Computed values

compound	space group	system	experimental value	theory	remark	result
Cs2MoO2S2	C2/c	-3.6% biaxial strain in the (001) plane, other dimensions held	-	GGA-PBEsol	-	energy relative to the unstrained structure 10.22 meV/atom; average of the two in-plane principal stresses (tension taken as positive) -1.815 GPa
Ag (elemental silver)	-	-0.8% axial strain in the [111] direction	unstrained Ag (Fm-3m): volume = 17.06 Å³/atom (diffraction)	CHGNet 0.3.0 (machine-learned potential)	-	atomic volume 17.9 Å3/atom
Cs2Na2STe	#99	-	-	GGA-PBEsol	-	K0 19 GPa
Si2STeSe2	#8	-	-	vdW-DF2	-	electron band mass 0.70 m0
Ga3BP3Sb	#38	keeping the Al3BP3Sb lattice	-	HSEsol+SOC	-	computed minimum direct band gap 1.339 eV
Li3ClI2	#44	-	-	GGA-PBEsol	-	transverse elastic wave velocity in the polycrystal 1.373 km/s; θD^el 152.5 K
HgP2 (mercury phosphide)	#164	-	-	HSE	doubtful: it includes the strain energy of another functional's geometry	E_form 0.03 eV atom⁻¹
Mg2HgZnTe4	R3m	-	-	HSE	-	computed energy gap 1.36 eV
MgZnO2 (magnesium zinc oxide)	#115	+1% isotropic strain within the (001) plane	-	GGA-PBEsol	without LO-TO splitting	maximum zone-center phonon frequency (no LO-TO splitting) 596 cm-1
LiAgZnSiSe4	I-4	-	-	PET-MAD-S 1.6+D3(BJ) (machine-learned potential)	-	atomic volume 22.8 Å3/atom
PbBrI	#166	+1% isotropic strain within the (0001) plane	-	r2SCAN+D3(BJ)	-	energy relative to the unstrained structure 0.667 meV/atom; average of the two in-plane principal stresses (tension taken as positive) 0.269 GPa
Sc3InAl2N6 (scandium indium aluminum nitride)	#156	-	-	GGA-PBEsol	-	directional harmonic mean hole mass ⟨1/mh*⟩⁻¹ 0.534 m0; Voigt–Reuss–Hill shear modulus 144.4 GPa; aggregate Young's modulus Y (VRH) 355.0 GPa; single-crystal elastic constant C11 424.1 GPa; single-crystal elastic constant C12 131.0 GPa
Be2CdZnSe2S2	C2	-	-	HSE	-	K0 73 GPa
1T-HfSe2	P-3m1	+3% shear strain between [1-100] and [0001]	-	HSE06+D3	-	lowest optical-branch frequency at the BZ center (negative for an imaginary mode) 104.7 cm-1
InGa3NP2As	#25	-	-	HSE03	-	In4NP2As–Ga4NP2As mixing energy (Pmm2 endmembers as reference) -27.52 meV/atom
V2NiSi2 (vanadium nickel silicide)	#71	-	-	r2SCAN+rVV10	-	density of states within about 0.2 eV of the Fermi energy 0.446 states/eV per atom